Computed values

NbCo2Al in P4/mmm, #123 was studied in PBE, where its net spin moment equals 0.5 μB/atom. When NbCo2Al (L2_1, Fm-3m) is measured, the saturation moment per atom is 0.338 μB. Within LDA, SiC in Pmma, #51 is found to have a density of states N(E) averaged over approximately EF ± 0.2 eV of 0.229 states/eV per atom and an average Fermi velocity of 7.465 10⁵ m/s. GaN (+3% isotropic strain within the (11-20) plane) was studied in GFN1-xTB (tight binding) (remark: without LO-TO splitting), where its maximum zone-center phonon frequency (no LO-TO splitting) equals 424 cm⁻¹. In experiments on unstrained GaN (P63mc), the highest zone-centre phonon is 692 cm⁻¹ (300 K, inelastic x-ray scattering). Cs5AgSe3 in P-62m, #189 was studied in PET-OMat-S (machine-learned potential), where its elastic tensor component C44 equals 0.59 GPa, its Poisson's ratio (Hill) equals 0.414, its longitudinal sound velocity vl (polycrystalline) equals 1.871 km/s, its shear sound speed (polycrystalline) equals 0.718 km/s and its Debye temperature ΘD from the average sound velocity equals 66.66 K. YZn2 in P6_3/mmc, #194 was studied in AM05, where its density of states N(E) averaged over approximately EF ± 0.4 eV equals 0.729 states/eV per atom. Within revPBE, Mg2SSe in P-4m2 is found to have a theoretical band-gap energy of 2.8 eV. ScGaO3 in R3c, #161 (-2% isotropic strain within the (0001) plane) was studied in PBE, where its ε⊥ (normal to the (0001) plane) equals 1.745 %. Within PET-OMAD-S (machine-learned potential), Pt3Cd3Sn2 in Pm (+2% uniaxial strain along [001]) is found to have an average volume per atom of 19 A^3/atom. A sheet of TaWS2Se2 was studied in PBEsol, where its density of states N(E) averaged over approximately EF ± 0.2 eV equals 0.483 states/eV per atom. Within MACE-MPA-0 (machine-learned potential), PbSnO2Te in I4mm, #107 is found to have a ΔHf of -1.0 eV/atom. SrAl2ZrO6 in I-42m, #121 (under 10 GPa) was studied in LDA, where its average volume per atom equals 9 A^3/atom. SnPtSe4 in P2/m was studied in r2SCAN+D3(BJ), where its a-axis lattice constant equals 5.758 angstrom, its unit-cell parameter b equals 3.781 angstrom, its c equals 6.517 angstrom, its density equals 7.370 g/cc, its mean distance to the closest neighbouring atom equals 2.552 angstrom and its conventional unit cell angle β equals 91.19 °. TmCo2In7 in I4/mmm, #139 was studied in PBE, where its a-axis lattice constant equals 4.494 angstrom and its c equals 21.55 angstrom. Within PBE+D4, InAl2Sb2As in P3m1, #156 (using the GaAl2Sb2As cell parameters) is found to have a theoretical band-gap energy of 0.6 eV. TaNb3As2P2 in Cm, #8 (-1% isotropic strain within the (001) plane) was studied in PBEsol, where its maximum distance from P to its first-shell neighbors equals 2.525 angstrom and its ε⊥ (normal to the (001) plane) equals 0.909 %. FeOCl-type ZrNI was studied in r²SCAN, where its orientationally averaged effective hole mass (harmonic average) equals 0.412 mₑ.